At the PBE+D3(BJ) level, Pb substituting for In (next to 1 In and 3 Te) in In3GaTe2Se2 [P3m1] (1 in 12) (remark: doubtful: the moment doesn't fit the electron count, so bands are partly filled on this k-mesh) shows a total spin moment ms of the cell of 0.666 μ_B and a max. atomic spin moment ms of 0.076 μ_B.
At the DFT-PBE level, ZrSnHf2Si4O16 [Immm] shows an a of 6.393 Å, a b-axis length of 6.568 Å and a c lattice constant of 11.89 Å.
At the WC level, a (10-10) slab of hcp Al [P6_3/mmc] (19.7 Å thick film) shows a DOS near EF (about ±0.4 eV) of 0.415 states/eV per atom.
At the PET-OMat-S (machine-learned potential) level, a (010) slab of Sr2CN2Cl2 [C2/m] (10.6 Å thick film) shows a surface energy of 0.42 J m⁻².
According to DFT-PBE, the (110) surface of InAlN2 [I-42d] (6.6 Å film) has an ionization energy of 5.24 eV.
At the rev-vdW-DF2 level, a freestanding sheet of TiAsCl [P3m1] (1L) (remark: doubtful) shows an electron affinity (EA) of 4.68 eV.
At the DFT-PBEsol level, a substitutional indium impurity at the tin site in SnSi3C2Ge2 [P3m1] (sublattice concentration 1/4) shows a DOS near EF (about ±0.4 eV) of 0.132 states/eV per atom.
According to SCAN, SrSn2Pb [P4/mmm] has a computed band gap of 0.00 eV.
At the DFT (LDA) level, a substitutional chlorine impurity at the sulfur site (site 2 of 3) in WMoS3Se [P3m1] (x_Cl = 16.7%) (remark: doubtful) shows a total spin moment ms of the cell of 0.000 μ_B and a max. atomic spin moment ms of 0.000 μ_B.
According to DFT-r2SCAN, Sn substituting for Al (next to 10 Al and 2 Mo) in MoAl5 [C2/c] (1 in 30) has a ΔE_sub of 1.63 eV.
At the HSE06@PBE level, GaN shows a computed band gap of 2.90 eV. In experiments on it, the band gap is 3.39 eV (wurtzite, 298 K).
At the DFT-PBEsol level, a (110)-oriented film of MnO (approximately 9 Å thick, with Cd on the outermost Mn sites) shows a computed band gap of 0.00 eV.
According to DFT-PBEsol, the neutral hydrogen interstitial in AlB2-type HfB2 [P6/mmm] (supercell size: 24 atoms, chemical potential limit: Hf-rich) has an E_f of 1.60 eV.
According to DFT-PBE, a (0001) slab of 2H-Au (12.0 Å thick film) has a DOS near EF (about ±0.2 eV) of 0.321 states/eV per atom.
At the DFT (LDA) level, ordered GaTe0.5Se0.5 [R3m] shows a computed band gap of 0.25 eV. Measurements on GaTe0.5Se0.5 (alloy, monoclinic, C2/m) find a band gap of 1.8 eV (nanostructure, photoluminescence).
At the DFT (LDA) level, a freestanding sheet of TaS2 shows a vacuum work function of 5.39 eV.
At the DFT (LDA) level, a (100) slab of Ni2Al5 [C2/m] (13.3 Å thick film) (remark: doubtful: it includes the strain energy of another functional's geometry) shows a surface energy of 1.36 J m⁻².
According to PET-OMAD-S (machine-learned potential), Hf4CN2 [I-4m2] has a bulk modulus B of 212 GPa.
At the DFT-PBEsol level, a (010) slab of Ta2VW3 [Cmmm] (4.5 Å thick film) shows an avg. NN distance rNN of 2.622 Å, a distance between the top and bottom atomic planes of the slab of 2.267 Å and a minimum nearest-neighbour distance of 2.513 Å.
According to HSE06@PBE, a sheet of Ge2SSe [P21/m] (4 layers) has an electron affinity (EA) of 3.41 eV.
According to DFT-PBEsol, a (111)-oriented film of Zr (approximately 10 Å thick, with Ti on the outermost Zr sites) has a vacuum work function of 3.94 eV.
According to DFT-r2SCAN, YNbO4 [P2/c] has a computed direct band gap of 4.172 eV. Experimentally, YNbO4 (C2/c) has a band gap of 4.1 eV.
According to rSCAN, Cu3TaSeS3 [R3m] (remark: doubtful: it includes the strain energy of another functional's geometry) has a formation energy referenced to the P-43m phases of Cu3TaS4 and Cu3TaSe4 of -2.802 meV per atom.
According to DFT-PBEsol, a (100) slab of Co2NiCu [I4/mmm] (5.1 Å thick film) has a net spin moment of 1.08 μ_B/atom.